{"compound": "hexagonal Ge3Hf3N8", "space_group": "P-6", "method": "PET-OMAD-S+D3(BJ) (machine-learned potential)", "C44 [GPa]": 33.55, "Voigt-Reuss-Hill Poisson ratio ν_VRH": 0.378, "polycrystalline P-wave velocity [km/s]": 4.953, "isotropic aggregate V_S [km/s]": 2.192, "Debye temperature derived from elastic moduli [K]": 303.7}
{"compound": "cubic CuZr", "space_group": "Pm-3m", "system": "+0.8% uniaxial strain parallel to [110]", "method": "r²SCAN", "density of states within about 0.2 eV of the Fermi energy [states/eV per atom]": 1.340, "mean Fermi velocity ⟨v_F⟩ [10⁵ m/s]": 3.038, "highest spin magnetic moment among all atomic sites [Bohr magnetons]": 0.001}
{"compound": "trigonal ordered In0.5Ga0.5P", "space_group": "P3m1", "system": "-1% uniaxial strain parallel to [0001]", "method": "HSE06@PBE", "computed energy band gap [eV]": 1.44, "experimental value": "In0.5Ga0.5P (phase not stated): band gap 1.83 eV (p-type layer in tandem cell)"}
{"compound": "HfSe6SnZr", "system": "freestanding sheet", "method": "WC", "remark": "doubtful: the gap is so narrow that the bands may be crossed or inverted", "computed energy band gap [eV]": 0.07}
{"compound": "alpha-Fe2O3", "space_group": "R-3c", "method": "LDA+U", "remark": "doubtful: the run may have ended in a false, metastable or unconverged electronic or spin state", "highest spin magnetic moment among all atomic sites [Bohr magnetons]": 4.089, "experimental value": "ordered moment 4.9 μB (α, for Fe)"}
{"compound": "tetragonal ordered Mg0.75Zn0.25O", "space_group": "I4/mmm", "method": "rigid-ion Morse (force field)", "volume per atom [A^3/atom]": 9.4}
{"compound": "Pt", "method": "GFN1-xTB (tight binding)", "C11 [GPa]": 198.6, "C12 [GPa]": 191.4, "C44 [GPa]": -24.17, "experimental value": "C11 348.7 GPa (single crystal, 300 K, inelastic X-ray scattering), C12 250.7 GPa (fcc, 298 K), C44 76.5 GPa (fcc)"}
{"compound": "zinc-blende OZn", "method": "r²SCAN", "remark": "doubtful: it includes the strain energy of another functional's geometry", "relative energy vs. the wurtzite polymorph [meV atom⁻¹]": 8.26}
{"compound": "tetragonal CuNiRu", "space_group": "I4mm", "method": "MACE-MPA-0 (machine-learned potential)", "formation enthalpy [eV/atom]": 0.16}
{"compound": "orthorhombic AuO6ScZr2", "space_group": "Pmm2", "method": "GGA-PBEsol", "volume per atom [A^3/atom]": 14.0}
{"compound": "triclinic Li3O12TaTe4", "space_group": "P1", "system": "-1.5% (001) biaxial strain", "method": "GLLB-SC", "computed energy band gap [eV]": 4.88}
{"compound": "monoclinic In3SSe2", "space_group": "Cm", "method": "PBE0@PBE", "computed direct band gap [eV]": 1.590}
{"compound": "RbOH", "space_group": "Cmcm", "system": "+1.5% shear strain between [010] and [001]", "method": "GGA-PBE", "remark": "doubtful", "hole effective mass m_h* harmonically averaged over directions [m₀]": 2.104}
{"compound": "orthorhombic Hf2O8TaW", "space_group": "Cmmm", "system": "-2% (001) biaxial strain", "method": "LDA", "a-axis length [angstrom]": 6.586, "b-axis lattice constant [angstrom]": 6.726, "c [angstrom]": 6.237, "crystal density [g cm⁻³]": 10.22, "mean nearest-neighbour (NN) spacing [angstrom]": 2.001, "minimum first-shell distance around Ta [angstrom]": 1.975}
{"compound": "orthorhombic O4SiZr", "space_group": "Cmmm", "method": "HSE03", "computed direct band gap [eV]": 2.741}
{"compound": "tetragonal Se5WZr", "space_group": "I4mm", "method": "PET-OMat-S (machine-learned potential)", "volume per atom [A^3/atom]": 41.3}
{"compound": "tetragonal CoErMnSi2", "space_group": "I-4m2", "method": "GGA-PBEsol", "remark": "not the ground state", "volume per atom [A^3/atom]": 14.6}
{"compound": "cubic AlF3", "space_group": "Pm-3m", "method": "PBE+D3(BJ)", "wavenumber of the lowest-lying optical phonon at the Brillouin zone centre (negative if imaginary) [1/cm]": 217.7, "mean high-frequency relative permittivity": 1.895, "zero-frequency electronic refractive index (directional average)": 1.376, "birefringence Δn (n_e − n_o)": 0.000, "experimental value": "AlF3 (R-3c): refractive index 1.38 (average index)"}
{"compound": "monoclinic ordered W0.5Mo0.5S2", "space_group": "Pm", "system": "+1% biaxial (001) strain at constant perpendicular cell length", "method": "GW (G0W0 from PBE)", "computed energy band gap [eV]": 1.24, "experimental value": "unstrained W0.5Mo0.5S2 (alloy, P63/mmc): band gap 1.4 eV (photoluminescence at ambient conditions)"}
{"compound": "orthorhombic Nb3W2", "space_group": "Fmmm", "method": "rVV10", "remark": "doubtful: it includes the strain energy of another functional's geometry", "formation enthalpy [eV/atom]": -0.01}
{"compound": "tetragonal ordered HfSn0.5Si0.25Ge0.25O4", "space_group": "P-4m2", "system": "+1.6% uniaxial strain parallel to [110]", "method": "r²SCAN", "mean transverse normal strain [%]": -0.635}
{"compound": "Bi2Te3", "system": "freestanding sheet", "method": "PET-OMat-S+D3(BJ) (machine-learned potential)", "remark": "without LO-TO splitting", "ω_max(Γ) [1/cm]": 148}
{"compound": "trigonal HgPbSeTe", "space_group": "P3m1", "method": "PET-OMat-S (machine-learned potential)", "remark": "without LO-TO splitting", "ω_max(Γ) [1/cm]": 135}
{"compound": "monoclinic O4SiTi", "space_group": "P2", "method": "PBEsol0", "computed direct band gap [eV]": 6.279}